Calculated properties

Crystal & Space group & System & Theory & Bulk modulus B [GPa] & expt. \\
\hline
zirconium germanate & I-4m2 & - & DFT-HSE06 & 194 & ZrGeO4 (I41/a): bulk modulus 238 GPa (high-pressure angle-dispersive powder X-ray diffraction) \\
Ag1 Cu1 O4 Y2 & P-6m2 & - & DFT-PBEsol & 122 & - \\
Mo1 Ta3 W2 & Cmmm & - & EAM (force field) & 233 & - \\
Au3 Si1 Y2 & Pmm2 & - & MACE-MPA-0 (machine-learned potential) & 94 & - \\
Ni1 Pr1 Si1 & P4/nmm & - & PET-OMat-S (machine-learned potential) & 66 & - \\
In2Ga2PSb3 & P3m1 & on the lattice of In2Ga2AsSb3 & DFT-PBEsol & 43 & - \\
Co6 Ge4 Hf1 & P-6m2 & - & DFT-r2SCAN & 205 & - \\
Ga4 Hg3 Sr2 Zn1 & P-4m2 & - & DFT-PBEsol & 55 & - \\